First-principles data

compound	space group	case	method	remark	result	expt.
BaPd₂PAs	P4/mmm	+3% biaxial strain in the (001) plane	GGA-PBE	-	density of states N(E) averaged over approximately E_F ± 0.2 eV 0.318 states/eV per atom; average in-plane stress (σ_xx + σ_yy)/2 (tensile > 0) 3.208 GPa	-
4H-silicon carbide	P6₃mc	started as P63mc	PBEsol+D3(BJ)	-	c33 555.0 GPa; c44 157.5 GPa; Poisson's ratio (Voigt–Reuss–Hill average) 0.174; empirically predicted hardness H_V 28.23 GPa; polycrystalline P-wave velocity 12.11 km/s; transverse elastic wave velocity in the polycrystal 7.608 km/s	C33 = 553 GPa (4H, 300 K), C44 = 169 GPa (hexagonal (4H, 6H), single crystal, one value given for both 4H and 6H), Poisson's ratio = 0.14 (4H, single crystal, 298 K), Knoop hardness = 23.98 GPa (4-layer polytype, ceramic, 300 g load, mixed 4H/6H, powder with 1.69 wt% O), longitudinal speed of sound = 13.5 km/s (4H); SiC (phase not stated): transverse speed of sound = 7.43 km/s (ultrasonic)
CuRu₃	R-3m	on the lattice of CuAl3	GGA-PBE	doubtful	⟨v_F⟩ 4.142 10⁵ m/s	-
HfNbCN	R3m	-	GGA-PBEsol	-	density of states N(E) averaged over approximately E_F ± 0.2 eV 0.325 states/eV per atom; ⟨v_F⟩ 6.804 10⁵ m/s	-
TiTaNb₅Ru₇	Amm2	-	PET-MAD-S 1.6 (machine-learned potential)	without LO-TO splitting	ω_max(Γ) 249 1/cm	-
BaIrAgIn2	I4mm	-	PET-MAD-S 1.6 (machine-learned potential)	-	c44 26.87 GPa; Poisson's ratio (Voigt–Reuss–Hill average) 0.342; polycrystalline P-wave velocity 3.159 km/s; transverse elastic wave velocity in the polycrystal 1.549 km/s; Debye characteristic temperature from elastic data 176.9 K	-
rhombohedral germanium telluride	-	+3% biaxial strain in the (0001) plane	MACE-MPA-0 (machine-learned potential)	-	atomic volume 29.3 Å³ per atom	unstrained GeTe (Fm-3m): volume = 27.16 Å³/atom (diffraction)
InSc₃O₆	Cm	-	GGA-PBE	-	electron effective mass m* 0.55 mₑ	-
Ni₃Cu₃Sn₂	Pm	-3% biaxial strain in the (001) plane	PET-OMat-S (machine-learned potential)	-	atomic volume 13.3 Å³ per atom	-
WMoSTe₃	P3m1	+2% biaxial strain in the (0001) plane	rev-vdW-DF2	-	lattice constant a 3.510 Å; c-axis lattice parameter 13.48 Å; crystal density 8.019 g cm⁻³; average nearest-neighbor distance ⟨d_NN⟩ 2.650 Å; shortest Mo–neighbor distance in the first coordination shell 2.479 Å; maximum distance from Mo to its first-shell neighbors 2.746 Å	-
tetragonal perovskite barium titanate	-	-	HSE03	-	calculated band gap 2.95 eV	band gap = 3.3 eV
CdZn3S4	P3m1	-	HSE06@PBE	-	calculated band gap 2.54 eV	Cd0.25Zn0.75S (alloy, P63mc): band gap = 3.2 eV (film, optical absorption)
Ag	Fm-3m	-	r²SCAN	-	atomic volume 17.3 Å³ per atom	volume = 17.05 Å³/atom (293 K, diffraction)
WSn₃S₈	Imm2	-	PBE+D3(BJ)	-	heat of formation -0.32 eV/atom	-
CeRu4P12	Im-3	at 4 GPa	MACE-MPA-0 (machine-learned potential)	-	lowest optical phonon frequency at Γ (imaginary shown as negative) 90.02 1/cm	-
InAlHf₂O₆	P4/mmm	-	r²SCAN	-	crystal density 7.501 g cm⁻³; average nearest-neighbor distance ⟨d_NN⟩ 2.153 Å; lattice constant a 4.037 Å; c-axis lattice parameter 8.080 Å; avg. NN distance at the In site (20 neighbors) 3.263 Å	-
alpha-cadmium sulfate	Pmn2₁	+3% biaxial strain in the (001) plane	GGA-PBE	-	atomic volume 13.5 Å³ per atom	unstrained CdSO4 (Pmn21): volume = 12.12 Å³/atom (diffraction)
KNa₂AuO₂	I4mm	-	r²SCAN	doubtful	directional harmonic mean hole mass ⟨1/m_h*⟩⁻¹ 2.143 mₑ	-
Sn₂PtS₅Se	P3m1	+1% uniaxial strain along [0001]	HSE06@PBE	-	calculated band gap 1.17 eV	-
rubidium bromide (RbBr)	Fm-3m	on the lattice of RbI	RPBE	-	calculated minimum direct band gap 3.805 eV	unstrained RbBr (NaCl structure, Fm-3m): band gap = 7.2 eV
ilmenite-type cadmium metagermanate	-	-	DFT-LDA	doubtful: it includes the strain energy of another functional's geometry	heat of formation -1.79 eV/atom	-
tin (Sn)	Imma	-4.5% biaxial strain in the (001) plane	GGA-PBEsol	-	atomic volume 25.5 Å³ per atom	unstrained Sn (I41/amd): volume = 27.06 Å³/atom (298 K, diffraction)
tin nitride (Sn₃N₄)	I-43d	-	GGA-PBE	-	electron effective mass m* 0.12 mₑ	-
PbZrO3	Amm2	-	r²SCAN	-	directional harmonic mean hole mass ⟨1/m_h*⟩⁻¹ 0.611 mₑ	-
SiGe	Pmm2	+1.5% biaxial strain in the (001) plane	PET-MAD-S 1.6 (machine-learned potential)	-	energy difference ΔE with respect to the unstrained lattice 3.837 meV per atom; average in-plane stress (σ_xx + σ_yy)/2 (tensile > 0) 1.885 GPa	-
ilmenite sodium niobate	-	+1% uniaxial strain along [11-20]	GGA-PBE	-	atomic volume 13.3 Å³ per atom	unstrained NaNbO3 (R-3): volume = 12.83 Å³/atom (diffraction)
Au3Cu	Pm-3m	-	GGA-PBE	doubtful	density of states N(E) averaged over approximately E_F ± 0.2 eV 0.263 states/eV per atom	-
WReS₄	-	sheet, +2% uniaxial strain along a shortest lattice vector, other dimensions held	DFT-LDA	-	work function φ 4.50 eV	-
InGaSb₂	R-3m	-	vdW-DF-cx	-	atomic volume 26.2 Å³ per atom	-
SnGeSi₂O₈	Imm2	-	rSCAN	-	directional harmonic mean hole mass ⟨1/m_h*⟩⁻¹ 1.371 mₑ	-
AgRu₃Si₂	P6/mmm	-	GGA-PBEsol	-	atomic volume 15.3 Å³ per atom	-
Ba₃Ga₃Si₂VO₁₄	P321	-	GGA-PBE	doubtful	electron effective mass m* 1.66 mₑ	-